Benchmark for C6H16In2N2Se5 (C2/c)

Volume
- calculated, r²SCAN+rVV10: 12.82 Å³/atom
- expt.: 13.12 Å³/atom (293 K, diffraction)